tetragonal LaOF by HSE06@PBE → computed minimum vertical band gap 7.078 eV
ScFeO<sub>3</sub> in R32, in the FeGaO<sub>3</sub> lattice by DFT (PBEsol) → computed minimum vertical band gap 0.711 eV
MoHfLi<sub>2</sub>O<sub>6</sub> in R3, (0001) biaxial strain, ε = -1.6% by DFT (r2SCAN) → computed minimum vertical band gap 3.464 eV
α-GeSe, under uniaxial strain of -0.75% in the [001] direction by r²SCAN+rVV10 → computed minimum vertical band gap 1.009 eV [experimental value: unstrained GeSe (Pnma): smallest direct gap = 1.15 eV (single crystal, room-temperature absorption)]
Ti<sub>2</sub>N<sub>2</sub>O in Cmc2<sub>1</sub> by DFT (PBE) → computed minimum vertical band gap 2.123 eV
RbOH in P21/m, -0.8% biaxial strain in the (001) plane by B3LYP → computed minimum vertical band gap 4.943 eV
4H-SnS<sub>2</sub>, (0001) biaxial strain, ε = +0.8% by hybrid DFT (HSE06) → computed minimum vertical band gap 2.256 eV [experimental value: unstrained SnS2 (CdI2 type (C6), P-3m1): smallest direct gap = 2.88 eV (direct transition, optical absorption)]
BaPbSn2O6 in Pmm2 by B3LYP → computed minimum vertical band gap 3.250 eV
MoW<sub>3</sub>O<sub>12</sub> in Pmm2, under uniaxial strain of +2.4% in the [010] direction by DFT (PBEsol) (remark: doubtful: the gap is so narrow that the bands may be crossed or inverted) → computed minimum vertical band gap 0.154 eV
B2NAs in Cmm2 by HSE06@PBE → computed minimum vertical band gap 1.263 eV
Ta<sub>2</sub>SrLi<sub>2</sub>O<sub>7</sub> in I4/mmm by DFT (PBE) → computed minimum vertical band gap 2.617 eV [experimental value: Ta2SrLi2O7 (Cmcm): optical gap = 3.9 eV (roughly, at an unstated temperature, by diffuse reflectance, on a powder)]
SnHfPb<sub>2</sub>O<sub>6</sub> in I4/m, (100) biaxial strain, ε = +0.8% by DFT (PBEsol) → computed minimum vertical band gap 2.357 eV
GaAl<sub>3</sub>O<sub>6</sub> in R3 by HSE06@PBE → computed minimum vertical band gap 6.731 eV [experimental value: GaAl3O6 (alloy, R-3c): band gap = 7.88 eV (film, XPS energy-loss onset)]
SnSi<sub>2</sub>GeO<sub>8</sub> in C2, under uniaxial strain of +3.6% in the [010] direction, other dimensions fixed by DFT (PBE) → computed minimum vertical band gap 3.486 eV
ZnGeO<sub>3</sub> ilmenite, at 4.5 GPa by LDA (VWN) → computed minimum vertical band gap 2.666 eV
marcasite-type FeSe<sub>2</sub> by GW (G₀W₀@PBE) → computed minimum vertical band gap 0.942 eV
CuAu-I ordered InGaAs2 in P-4m2 by PBE0 → computed minimum vertical band gap 1.536 eV [experimental value: Ga0.5In0.5As (alloy, F-43m): band gap = 0.81 eV]
GeSiO4 in P2 by GLLB-SC → computed minimum vertical band gap 7.524 eV
Zn<sub>5</sub>S<sub>4</sub>Se in R3m, at 6 GPa by DFT (PBEsol) → computed minimum vertical band gap 1.823 eV
wurtzite AlN, under uniaxial strain of +2.4% in the [0001] direction, other dimensions fixed by GW (G₀W₀@PBE) → computed minimum vertical band gap 5.526 eV [experimental value: unstrained AlN (P63mc): band gap = 6.1 eV (direct)]
TiHfO<sub>4</sub> in Cmmm by DFT (PBEsol) → computed minimum vertical band gap 2.246 eV
TiZrCaBaO<sub>6</sub> in F-43m by DFT (PBEsol) → computed minimum vertical band gap 2.400 eV
Al<sub>2</sub>SiO<sub>5</sub> in Cmcm by rSCAN → computed minimum vertical band gap 6.545 eV [experimental value: Al2SiO5 (Pnma): band gap = 9.1 eV (single crystal, XPS valence edge plus core-level electron energy loss onset)]
vacancy-ordered double perovskite Cs<sub>2</sub>TeCl<sub>6</sub> in Fm-3m, under uniaxial strain of -2.4% in the [110] direction by hybrid DFT (HSE06) → computed minimum vertical band gap 3.700 eV